Calculations on the (10$\bar{1}$0) face of SnLiNa$_{2}$ (space group P6$_{3}$/mmc) (4.3 Å thick film) with GGA-PBE yield a work function of 2.77 eV.

With GGA-PBEsol, we obtain for the (100) face of SnNiAg$_{2}$ (space group P4/nmm) (6.3 Å thick film) a work function of 4.57 eV.

In the lab, Fe (Im-3m) shows a work function of 4.67 eV ((001) face). Calculations on the (001) surface of Fe (space group Fm-3m) (9.1 Å film) with GGA-PBE (remark: doubtful) yield a work function of 4.82 eV.

With GGA-PBEsol, we obtain for the (110) face of Al$_{2}$AgCo (space group P4/mmm) (6.0 Å thick film) a work function of 4.78 eV.

With PBE+D3(BJ), we obtain for the (11$\bar{2}$0) face of ordered GaTe$_{0.5}$Se$_{0.5}$ (space group R$\bar{3}$m) (7.9 Å thick film) a work function of 4.54 eV.

Calculations on a (110)-oriented slab of AlSc$_{2}$Mg (thickness ~7 Å, Ag replacing the outermost Mg atoms) with GGA-PBEsol yield a work function of 3.82 eV.

With PBE+D3(BJ), we obtain for a sheet of CdSiS3 (space group P3m1) (1 layer) (remark: doubtful) a work function of 4.90 eV.

Calculations on the (100) surface of HfCoNiSi2 (space group I-4m2) (3.7 Å film) with r²SCAN yield a work function of 4.44 eV.

With r²SCAN, we obtain for the (100) face of PdRuGe$_{2}$ (space group P2$_{1}$) (9.7 Å thick film) a work function of 4.43 eV.

With PBE+D3(BJ), we obtain for a sheet of InPN2 (space group P3m1) (2 layers) (remark: doubtful) a work function of 4.14 eV.

Calculations on the (001) face of AlCu$_{2}$Co$_{2}$ (space group I4/mmm) (7.3 Å thick film) with GGA-PBEsol yield a work function of 4.41 eV.

With GGA-PBE, we obtain for the (11$\bar{2}$0) face of GaHf (space group P$\bar{6}$m2) (10.9 Å thick film) a work function of 3.25 eV.

Calculations on the (11$\bar{2}$0) face of TaHfO$_{4}$ (space group R$\bar{3}$m) (7.1 Å thick film) with GGA-PBE yield a work function of 2.84 eV.

With GGA-PBEsol, we obtain for the (001) face of Cu$_{2}$Co$_{3}$ (space group C2/m) (7.9 Å thick film) a work function of 4.50 eV.

When InSe (R3m) is measured, the work function is 4.5 eV ((001) face, XPS secondary-electron cutoff). With GGA-PBE, we obtain for the (110) surface of rock-salt InSe (space group Fm-3m) (6.3 Å film) a work function of 4.55 eV.

With r²SCAN, we obtain for the (100) face of ordered Ge$_{0.5}$SiSn$_{0.5}$C (space group I$\bar{4}$m2) (6.9 Å thick film) a work function of 4.57 eV.

With GGA-PBEsol, we obtain for the (11-20) surface of HfWN2 (space group P-6m2) (7.3 Å film) a work function of 4.28 eV.

With r²SCAN, we obtain for the (100) face of Pb$_{6}$S$_{5}$Se (space group C2/m) (6.4 Å thick film) a work function of 4.25 eV.

Calculations on a Cd-on-Bi substitution (site 2 of 2) in a sheet of GeBi$_{2}$Te$_{4}$ (1 in every 8 substituted) with GGA-PBEsol (remark: doubtful) yield a work function of 4.99 eV.

Calculations on the (110) face of TiCu$_{2}$Co (space group P4mm) (6.4 Å thick film) with GGA-PBE yield a work function of 4.47 eV.

With GGA-PBE, we obtain for the (110) face of HgSr (space group Pm$\bar{3}$m) (8.5 Å thick film) a work function of 2.80 eV.

Calculations on the (111) surface of CuAl3 (space group Pm-3m) (11.4 Å film) with GGA-PBE yield a work function of 3.98 eV.

Calculations on a (110)-oriented slab of BiNa (thickness ≈ 14 Å, indexed as {100} in the underlying cubic cell, K substituted for the outermost Na) with GGA-PBEsol yield a work function of 2.13 eV.

With GGA-PBEsol, we obtain for the (10$\bar{1}$1) face of Al$_{2}$SrSi$_{2}$ (space group P$\bar{3}$m1) (13.0 Å thick film) a work function of 3.61 eV.